DFT results

| compound | space group | system | experiment | theory | result |
|---|---|---|---|---|---|
| K2TiO3 | Cmcm | Zr substituting for Ti, 1 in 6 | - | B3LYP | computed largest spacing between adjacent energy levels near the Fermi level 5.539 eV; computed electronic gap between occupied and empty levels 5.539 eV |
| rhombohedral CaZnPH | R-3m | neutral Znᵢ defect, 32-atom cell | - | HSE12s | computed largest spacing between adjacent energy levels near the Fermi level 0.581 eV; computed electronic gap between occupied and empty levels 0.581 eV |
| orthorhombic MgZnO₂ | Pmc2₁ | neutral v_O defect (site 1 of 2), 32-atom cell | MgZnO2 (alloy, P63mc): band gap = 4.5 eV (film) | r2SCAN0 | computed largest spacing between adjacent energy levels near the Fermi level 4.300 eV; computed electronic gap between occupied and empty levels 4.300 eV |
| monoclinic LaAlGeO₅ | C2/c | neutral v_Ge defect, 48-atom cell | - | SCAN+rVV10 | computed largest spacing between adjacent energy levels near the Fermi level 4.048 eV; computed electronic gap between occupied and empty levels 4.048 eV |
| SrCa2Te3 | P-3m1 | - | - | DD-r2SCANH | computed largest spacing between adjacent energy levels near the Fermi level 2.900 eV; computed electronic gap between occupied and empty levels 2.900 eV |
| orthorhombic AgAlO₂ | Pna2₁ | As_Al defect, 1 in 8 | AgAlO2 (Pna21): optical gap = 2.95 eV (at an unstated temperature, on a powder) | HSEsol | computed largest spacing between adjacent energy levels near the Fermi level 1.999 eV; computed electronic gap between occupied and empty levels 1.999 eV |
| K4BaU3O12 | Im-3m | N substituting for O (next to 2 U), 1 in 24 | - | HSE06 | computed largest spacing between adjacent energy levels near the Fermi level 1.562 eV; computed electronic gap between occupied and empty levels 1.500 eV; total spin magnetic moment of the cell 1 μ_B; maximum atom-resolved spin moment 0.566 μ_B |
| orthorhombic In₃Ga₅As₈ | Fmm2 | neutral v_As defect (next to 4 Ga), 32-atom cell | - | LDA | computed largest spacing between adjacent energy levels near the Fermi level 0.236 eV; computed electronic gap between occupied and empty levels 0.000 eV |